Simulation summary

| Formula | Symmetry | Case | Functional | Remark | Result | lab value |
|---|---|---|---|---|---|---|
| InGaTe2 | C2/m, #12 | - | r²SCAN+D3(BJ) | - | density of states within about 0.2 eV of the Fermi level 0.429 states/eV per atom | - |
| L12 Ag3Au | - | at the lattice parameters of Ag3In | BLYP | - | density of states within about 0.2 eV of the Fermi level 0.290 states/eV per atom | - |
| SnSi4C2Ge3 | Cm, #8 | uniaxial [001] strain of +2%, laterally clamped | GFN1-xTB (tight binding) | - | density of states within about 0.2 eV of the Fermi level 0.163 states/eV per atom; energy relative to the unstrained cell 4.647 meV/atom; uniaxial stress, positive in tension 4.118 GPa | - |
| Hf3VSe8 | - | freestanding sheet, in-plane εxx = εyy = +0.8% | revPBE | doubtful: the average over energy may be far from the value at the Fermi level itself, and can even change the other way | density of states within about 0.2 eV of the Fermi level 0.485 states/eV per atom | - |
| SnSi3Ge4 | Cm, #8 | - | GGA-PBEsol | - | density of states within about 0.2 eV of the Fermi level 0.061 states/eV per atom | - |
| B2 ZrRu | - | at a pressure of 6 GPa | GGA-PBE | - | density of states within about 0.2 eV of the Fermi level 0.304 states/eV per atom; mean Fermi velocity 6.276 10⁵ m/s; Drude plasma energy (mean over directions) 4.940 eV; resistivity times mean free path, ρλ (mean over directions) 15.83 10⁻¹⁶ Ω m² | - |
| PtNi3Ge4 | P4/mmm, #123 | at a pressure of 15 GPa | LAK | - | density of states within about 0.2 eV of the Fermi level 0.400 states/eV per atom | - |
| TaTi4C5 | R-3m, #166 | +1.5% (0001) biaxial strain | GGA-PBE | - | density of states within about 0.2 eV of the Fermi level 0.214 states/eV per atom | - |
| Ni3Cu3Sn2 | R-3m | - | AM05 | - | density of states within about 0.2 eV of the Fermi level 0.430 states/eV per atom | - |
| Mo3Te | Fm-3m | - | PW91 | - | density of states within about 0.2 eV of the Fermi level 1.433 states/eV per atom | - |
| HfZrC2 | R-3m | +3.38% shear strain between [1-100] and [11-20] | GGA-PBE | - | density of states within about 0.2 eV of the Fermi level 0.149 states/eV per atom; energy relative to the unstrained cell 7.950 meV/atom; shear stress 5.817 GPa | - |
| hexagonal close-packed Lu | - | - | r²SCAN | - | density of states within about 0.2 eV of the Fermi level 1.676 states/eV per atom; mean Fermi velocity 2.993 10⁵ m/s | - |
| Sn3C2Ge | I-4m2 | - | RPBE | doubtful | density of states within about 0.2 eV of the Fermi level 0.127 states/eV per atom | - |
| Pt3Al4 | C2/m, #12 | at the lattice parameters of Ni3Al4 | GGA-PBE | - | density of states within about 0.2 eV of the Fermi level 0.308 states/eV per atom | - |
| AuCu3-type YIn3 | Pm-3m, #221 | - | GGA-PBEsol | - | density of states within about 0.2 eV of the Fermi level 0.443 states/eV per atom; mean Fermi velocity 7.184 10⁵ m/s | - |
| L1₁-ordered PtCu | - | - | WC | - | density of states within about 0.2 eV of the Fermi level 0.442 states/eV per atom; mean Fermi velocity 7.187 10⁵ m/s | - |
| MgPtO2 | R-3m | +1% uniaxial strain along [11-20] | GGA-PBE | - | density of states within about 0.2 eV of the Fermi level 0.835 states/eV per atom; mean Fermi velocity 2.438 10⁵ m/s; energy relative to the unstrained cell 0.387 meV/atom; uniaxial stress, positive in tension 1.121 GPa | - |
| SnWS4 | P2/m | on the lattice of SnWSe4 | LDA (VWN) | doubtful | density of states within about 0.2 eV of the Fermi level 0.210 states/eV per atom | - |
| Nb2CrB2 | P4/mbm, #127 | - | LDA | - | density of states within about 0.2 eV of the Fermi level 0.363 states/eV per atom | - |
| Ta3Sn | Pm-3n | +2.4% biaxial strain in the (001) plane | GGA-PBE | - | density of states within about 0.2 eV of the Fermi level 1.033 states/eV per atom; energy relative to the unstrained cell 20.91 meV/atom; mean in-plane stress, positive in tension 7.461 GPa | - |
| SnGe2 | C2/m, #12 | +2% (001) biaxial strain | LDA | - | density of states within about 0.2 eV of the Fermi level 0.074 states/eV per atom | - |
| Rh | - | - | r²SCAN | - | density of states within about 0.2 eV of the Fermi level 1.247 states/eV per atom; mean Fermi velocity 6.343 10⁵ m/s; shear modulus (Hill average) 161.2 GPa; Young's modulus (Hill average) 406.1 GPa; elastic constant C11 444.9 GPa; elastic constant C12 199.9 GPa | shear modulus = 147.1 GPa (fcc), Young's modulus = 379 GPa (fcc, 293 K), C11 = 412.6 GPa (single crystal, 300 K), C12 = 194 GPa (single crystal) |
| β′-AgZn | Pm-3m | - | revTPSS | - | density of states within about 0.2 eV of the Fermi level 0.237 states/eV per atom; mean Fermi velocity 14.21 10⁵ m/s | - |
| Sn2CGe | Pm | at 12 GPa | GGA-PBEsol | - | density of states within about 0.2 eV of the Fermi level 0.370 states/eV per atom | - |
| Ti2VTa2C5 | R-3m, #166 | +3% (0001) biaxial strain | MS2 | - | density of states within about 0.2 eV of the Fermi level 0.382 states/eV per atom | - |
| Mn3Sn | P63/mmc, #194 | ferromagnetically ordered | GGA-PBEsol | doubtful | density of states within about 0.2 eV of the Fermi level 0.895 states/eV per atom; spin polarisation near the Fermi level 9.60 % | - |
| Ru9Pt | P-6m2, #187 | at a pressure of 4.5 GPa | optB88-vdW | - | density of states within about 0.2 eV of the Fermi level 0.877 states/eV per atom | - |
| cubic perovskite SrCoO3 | - | +0.5% (001) biaxial strain | RPBE | - | density of states within about 0.2 eV of the Fermi level 0.699 states/eV per atom; spin polarisation near the Fermi level -75.55 %; largest spin moment on one atom 1.761 μB | unstrained SrCoO3 (cubic perovskite, Pm-3m): ordered moment = 2.1 μB (polycrystal, for Co, electrochemical synthesis) |
| MoTe2 | - | freestanding sheet, in-plane εxx = εyy = -1.5% | BLYP | - | density of states within about 0.2 eV of the Fermi level 0.191 states/eV per atom; energy relative to the unstrained cell 6.024 meV/atom; mean in-plane stress, positive in tension -1.596 N/m | - |
| Sc2Co2N3Cl3 | P-6m2, #187 | - | r²SCAN | not the ground state | density of states within about 0.2 eV of the Fermi level 0.566 states/eV per atom; spin polarisation near the Fermi level -71.41 %; largest spin moment on one atom 2.406 μB | - |
| SnSiGe2 | Fmm2, #42 | - | optB88-vdW | - | density of states within about 0.2 eV of the Fermi level 0.055 states/eV per atom | - |
| Cd2GeZnS4 | Amm2, #38 | at a pressure of 6 GPa | PBE+D3(BJ) | - | density of states within about 0.2 eV of the Fermi level 0.114 states/eV per atom | - |